{"compound": "GaB3As2Sb2", "space_group": "#156", "system": "at 4 GPa", "method": "DFT (PBEsol)", "cell length a [Å]": 3.619, "c-axis length [Å]": 12.15, "ρ_calc [g/cm3]": 5.969, "mean nearest-neighbour distance [Å]": 2.151, "smallest first-neighbour distance of gallium [Å]": 2.336, "largest Ga–ligand distance in the first coordination shell [Å]": 2.578}
{"compound": "Na9Pb4", "space_group": "#63", "method": "PET-OMat-S (machine-learned potential)", "mean atomic volume [Å³ per atom]": 30.5}
{"compound": "wurtzite boron nitride", "lab value": "a = 2.55, c = 4.213 Å (w-BN, 298 K, X-ray structural analysis), density 3.47 g/cm³ (wurtzite, calculated from X-ray data)", "method": "DFT (PBEsol)", "cell length a [Å]": 2.542, "c-axis length [Å]": 4.205, "ρ_calc [g/cm3]": 3.501, "mean nearest-neighbour distance [Å]": 1.560}
{"compound": "cubic Laves phase HfZn2", "method": "DFT (r2SCAN)", "G_Hill [GPa]": 68.21, "VRH-averaged elastic modulus E [GPa]": 172.4, "elastic modulus C11 [GPa]": 209.8, "elastic modulus C12 [GPa]": 77.31, "elastic modulus C44 [GPa]": 69.55, "VRH Poisson's ratio": 0.264}
{"compound": "Cd4Pb2SeS5", "space_group": "P3m1", "method": "DFT (PBEsol)", "remark": "doubtful", "electron band mass [mₑ]": 0.79}
{"compound": "WPt", "space_group": "R-3m", "method": "DFT (PBEsol)", "electronic density of states near the Fermi level (within about 0.2 eV) [states/eV per atom]": 0.849, "average band velocity magnitude at E_F [10⁵ m/s]": 6.090}
{"compound": "V2S2O11", "space_group": "C2/c", "method": "PBE+U", "enthalpy of formation [eV/atom]": -2.00}
{"compound": "Fe3Co2Ni", "space_group": "#123", "method": "WC", "net spin moment [μB/atom]": 2.07}
{"compound": "Ga2AlN3", "space_group": "#156", "lab value": "Ga2AlN3 (alloy, P63mc): band gap 4.09 eV (film, photoluminescence peak)", "method": "HSE06@PBE", "calculated direct band gap [eV]": 3.413}
{"compound": "PtAuSn6Bi2", "space_group": "#5", "method": "DFT (PBEsol)", "electronic density of states near the Fermi level (within about 0.2 eV) [states/eV per atom]": 0.430}
{"compound": "H4CoO2BrCl", "space_group": "#8", "system": "spins alternating (001) planes", "method": "DFT (PBE)", "ρ_calc [g/cm3]": 2.690, "mean nearest-neighbour distance [Å]": 1.386}
{"compound": "Ta2O5 (tantalum pentoxide)", "space_group": "#65", "method": "GLLB-SC", "remark": "doubtful", "electron band mass [mₑ]": 0.54}
{"compound": "Si3CO8", "space_group": "#5", "system": "+1.5% biaxial strain in the (001) plane", "method": "MACE-MPA-0 (machine-learned potential)", "mean atomic volume [Å³ per atom]": 12.7}
{"compound": "trigonal selenium", "lab value": "shear modulus 9 GPa, Young's modulus 23.4 GPa (trigonal, isotropic value calculated from elastic data), C11 18.7 GPa (hexagonal, single crystal, 300 K), C12 7.1 GPa (hexagonal, single crystal, 300 K), C13 20.2 GPa (at room temperature, on a single crystal)", "method": "DFT-LDA", "remark": "doubtful: it relaxed to a cell whose proportions differ from the given one's by over 8%", "G_Hill [GPa]": 25.46, "VRH-averaged elastic modulus E [GPa]": 62.72, "elastic modulus C11 [GPa]": 52.52, "elastic modulus C12 [GPa]": 14.71, "elastic modulus C13 [GPa]": 37.03}
{"compound": "ordered SrZrSe1.5Te1.5", "space_group": "#38", "method": "DFT (PBEsol)", "electronic density of states near the Fermi level (within about 0.2 eV) [states/eV per atom]": 0.194}
{"compound": "HfSi5C5Sn", "space_group": "P3m1", "system": "at 15 GPa", "method": "DFT (PBEsol)", "remark": "doubtful", "electronic density of states near the Fermi level (within about 0.4 eV) [states/eV per atom]": 0.200}